Computed values

cubic Li2AgSn [Fm-3m]; LDA; bulk modulus B 62 GPa
monoclinic ScInAl4N6 [Cm], +1.5% biaxial strain parallel to (010), zero out-of-plane strain; GGA-PBEsol; mean nearest-neighbor separation 1.952 Å; d_min(N–first shell) 1.910 Å; longest N–X distance (X = first-shell neighbor) 2.203 Å
BiSb3Se2Te4, two-dimensional structure, uniaxially strained in-plane by +0.8%, normal to a shortest lattice vector; GGA-PBEsol; E_strained − E_unstrained 0.271 meV per atom; uniaxial stress as force per unit width (positive for tension) 0.484 N/m
Ta2O5 [Pbam]; MACE-MPA-0 (machine-learned potential); volume per atom 17 Å³ per atom [lab value: Ta2O5 (Pmmm): volume 12.73 Å³/atom (diffraction)]
stishovite (SiO2) [P42/mnm], at a pressure of 4 GPa; BKS (force field); volume per atom 8 Å³ per atom [lab value: SiO2 (P42/mnm) at ambient pressure: volume 7.77 Å³/atom (diffraction)]
monoclinic TaNbSb2O10 [Pm]; SevenNet-l3i5 (machine-learned potential); formation energy -1.9 eV per atom
rhombohedral MgSnAs2 [R3m], uniaxial strain ε = +1.5% along [0001]; GGA-PBE; volume per atom 29 Å³ per atom
Mg2Pt [P6222], +1% biaxial strain in the (10-10) plane; PET-OMat-S (machine-learned potential); volume per atom 19 Å³ per atom
monoclinic Ta2W3N5 [Cm], biaxially strained by +1.5% in the (010) plane; revTPSS; calculated bandgap 0.0 eV
tetragonal CoFe3 [P4/mmm]; GGA-PBEsol; DOS within ~0.2 eV of E_F 0.648 states/eV per atom; mean Fermi velocity ⟨v_F⟩ 3.238 10⁵ m/s; DOS spin polarization near E_F -1.46 %; maximum local spin moment 2.528 Bohr magnetons
trigonal Bi6Te5Se [P3m1]; PET-OMAD-S+D3(BJ) (machine-learned potential); bulk modulus B 44 GPa
rhombohedral Ti2PbSnO6 [R-3]; HSE; calculated bandgap 3.1 eV
orthorhombic Cd2ZnS2Se [Imm2], uniaxially strained by +3% along [100], zero transverse strain; GGA-PBEsol; calculated direct band gap 0.957 eV
monoclinic CdMnTe2 [Pm]; GGA-PBEsol; maximum local spin moment 4.128 Bohr magnetons
orthorhombic SnGe [Imm2], uniaxial strain ε = +2% along [010]; GGA-PBEsol; DOS within ~0.2 eV of E_F 0.094 states/eV per atom; E_strained − E_unstrained 2.467 meV per atom; stress along the uniaxial loading direction (positive for tension) 1.443 GPa
monoclinic ZrGeSiO6 [P2]; GGA-PBE; volume per atom 19 Å³ per atom
Al2AsSb [P3m1], -3% biaxial strain in the (0001) plane, other dimensions held; B3PW91; calculated direct band gap 1.593 eV
cubic Mg3WS6 [Fm-3m]; PET-MAD-S 1.6 (machine-learned potential) (remark: without LO-TO splitting); top zone-centre optical mode 493 1/cm
Al2AsN [Cm]; GGA-PBEsol; calculated direct band gap 1.649 eV
PbGa2H2 [P-3m1]; r²SCAN; DOS within ~0.2 eV of E_F 0.145 states/eV per atom
tetragonal Ru7Co [P4/mmm]; MACE-MPA-0 (machine-learned potential); bulk modulus B 301 GPa
HfZrO4 [Pc], at 4 GPa; r²SCAN; length of lattice vector a 5.074 Å; b-axis lattice constant 5.195 Å; c-axis lattice parameter 5.222 Å; mass density 8.152 g/cc; mean nearest-neighbor separation 2.067 Å; d_min(O–first shell) 2.029 Å
hexagonal Mn6InSn [P-6m2]; LDA (remark: not the ground state; doubtful: it includes the strain energy of another functional's geometry); formation energy 0.3 eV per atom
monoclinic Au2CuSn3 [C2/m], biaxially strained by -1.2% in the (100) plane; BLYP; calculated bandgap 0.0 eV